DFT results

Calculations on Rb₃Tl(SeO₄)₂ (P3̄m1) with r²SCAN yield a calculated smallest valence-to-conduction band separation at the same k-point of 4.49 eV and a calculated energy gap including spin-orbit interaction of 3.84 eV.
With HSE06, we obtain for Ba2CaFeV2F14 (C2/c) a calculated smallest valence-to-conduction band separation at the same k-point of 2.47 eV.
With HSE06, we obtain for Mn₂O₃F (Amm2) a calculated smallest valence-to-conduction band separation at the same k-point of 2.33 eV.
With HSE06, we obtain for Cs₄GaCl₅ (I4) a calculated smallest valence-to-conduction band separation at the same k-point of 4.84 eV and a calculated energy gap including spin-orbit interaction of 4.79 eV.
With HSE06, we obtain for Tl₂NiTiO₆ (C2/m) a calculated smallest valence-to-conduction band separation at the same k-point of 1.81 eV and a calculated energy gap including spin-orbit interaction of 1.69 eV.
With HSE06, we obtain for BaCuTe2O7 (Ama2) a calculated smallest valence-to-conduction band separation at the same k-point of 3.75 eV and a calculated energy gap including spin-orbit interaction of 3.64 eV.
With r2SCAN+rVV10, we obtain for Rb₂MnZr₃S₈ (R3m) a calculated smallest valence-to-conduction band separation at the same k-point of 0.83 eV.
Calculations on Ti₃W(PO₄)₆ (R3) with r²SCAN yield a calculated smallest valence-to-conduction band separation at the same k-point of 2.93 eV and a calculated energy gap including spin-orbit interaction of 2.80 eV.
With HSE06, we obtain for NaAuThTe₃ (Cmcm) a calculated smallest valence-to-conduction band separation at the same k-point of 1.35 eV, a calculated energy gap including spin-orbit interaction of 1.20 eV and a calculated spin-orbit-corrected direct band-gap energy of 1.20 eV.
With HSE06, we obtain for CaBeAsF (P4/nmm) a calculated smallest valence-to-conduction band separation at the same k-point of 1.81 eV, a calculated energy gap including spin-orbit interaction of 1.71 eV and a calculated spin-orbit-corrected direct band-gap energy of 1.71 eV.
Calculations on Ba3Lu2O5F2 (I4/mmm) with HSE06 yield a calculated smallest valence-to-conduction band separation at the same k-point of 5.11 eV, a calculated energy gap including spin-orbit interaction of 5.02 eV and a calculated spin-orbit-corrected direct band-gap energy of 5.02 eV.
With HSE06, we obtain for NiCr₂Ti₃(PO₄)₆ (P1) a calculated smallest valence-to-conduction band separation at the same k-point of 1.89 eV.
Calculations on Bi₃B₅O₁₂ (Pnma) with HSE06 yield a calculated smallest valence-to-conduction band separation at the same k-point of 4.90 eV, a calculated energy gap including spin-orbit interaction of 4.26 eV and a calculated spin-orbit-corrected direct band-gap energy of 4.39 eV.
Calculations on Cu₃Cr₂O₈ (P1̄) with HSE06 yield a calculated smallest valence-to-conduction band separation at the same k-point of 1.92 eV.
With HSE06, we obtain for Cu2BeGeS4 (I-42m) a calculated smallest valence-to-conduction band separation at the same k-point of 1.63 eV and a calculated energy gap including spin-orbit interaction of 1.52 eV.
With HSE06, we obtain for C₈H₇N₃O₂ (P1̄) a calculated smallest valence-to-conduction band separation at the same k-point of 3.79 eV and a calculated energy gap including spin-orbit interaction of 3.74 eV.
Calculations on Na₂NpSe₃ (C2/m) with HSE06 yield a calculated smallest valence-to-conduction band separation at the same k-point of 2.27 eV.
Calculations on BaEuSn (Pnma) with HSE06 yield a calculated smallest valence-to-conduction band separation at the same k-point of 0.28 eV.
With HSE06, we obtain for wurtzite ZnTe (P63mc) a calculated smallest valence-to-conduction band separation at the same k-point of 2.35 eV, a calculated energy gap including spin-orbit interaction of 2.03 eV and a calculated spin-orbit-corrected direct band-gap energy of 2.03 eV. In the lab, ZnTe (P63mc) shows a band gap of 2.3 eV (nanostructure, micro-photoluminescence of single nanowires at room temperature).
With HSE06, we obtain for NiSn(PO₄)₂ (P2₁/m) a calculated smallest valence-to-conduction band separation at the same k-point of 4.62 eV and a calculated energy gap including spin-orbit interaction of 4.57 eV.
With HSE06, we obtain for GaZrF₅ (P2₁/c) a calculated smallest valence-to-conduction band separation at the same k-point of 4.37 eV and a calculated energy gap including spin-orbit interaction of 4.33 eV.
With HSE06, we obtain for CsAlSe₂ (C2/c) a calculated smallest valence-to-conduction band separation at the same k-point of 3.91 eV and a calculated energy gap including spin-orbit interaction of 3.88 eV.
Calculations on KNpTe₂ (R3̄m) with HSE06 yield a calculated smallest valence-to-conduction band separation at the same k-point of 1.73 eV.
With r2SCAN+rVV10, we obtain for C₆H₄CdN₆O₈Pb₂ (C2/c) a calculated smallest valence-to-conduction band separation at the same k-point of 4.21 eV and a calculated energy gap including spin-orbit interaction of 4.06 eV.